* MgZn2-type ZrOs$_{2}$, at 4.5 GPa: SevenNet-l3i5 (machine-learned potential) volume per atom 16.8 Å^3/atom [lab value: ZrOs2 (P63/mmc) at ambient pressure: volume 16.57 Å³/atom (diffraction)]